Compound; Symmetry; experiment; Functional; Volume [Å³/atom]
AsGd3Pd3Sb2; #156; -; DFT-r2SCAN; 23
Sr2ZnWO6; I4/m; Sr2ZnWO6 (Fm-3m): volume 12.59 Å³/atom (diffraction); HSEsol; 12
CsKSe; #166; -; DFT-PBE; 45
CCl4 phase III; -; -; r2SCAN+D4; 25
Bi2CsCuSe4; #36; -; DFT-PBE; 31
Li2S2; #62; -; DFT-r2SCAN; 20
GaSrZn; #194; -; DFT-r2SCAN; 25
BeCo4Mn2Zn; #123; -; DFT-r2SCAN; 11
LiEuP; P63/mmc; -; DFT-PBE; 20
LiLuO2; #62; -; DFT-HSE06; 12
CrNbO4; Pnc2; -; DFT-PBE; 11
Al3Cr5O12; #146; -; r2SCAN+U; 9
I6MnTh; #163; -; r2SCAN+U; 45
Ba2IO6Tl; #225; -; DFT-r2SCAN; 17
F3LiOTi; #4; -; DFT-r2SCAN; 11
ILi; #15; ILi (Fm-3m): volume 27.00 Å³/atom (diffraction); DFT-PBE; 39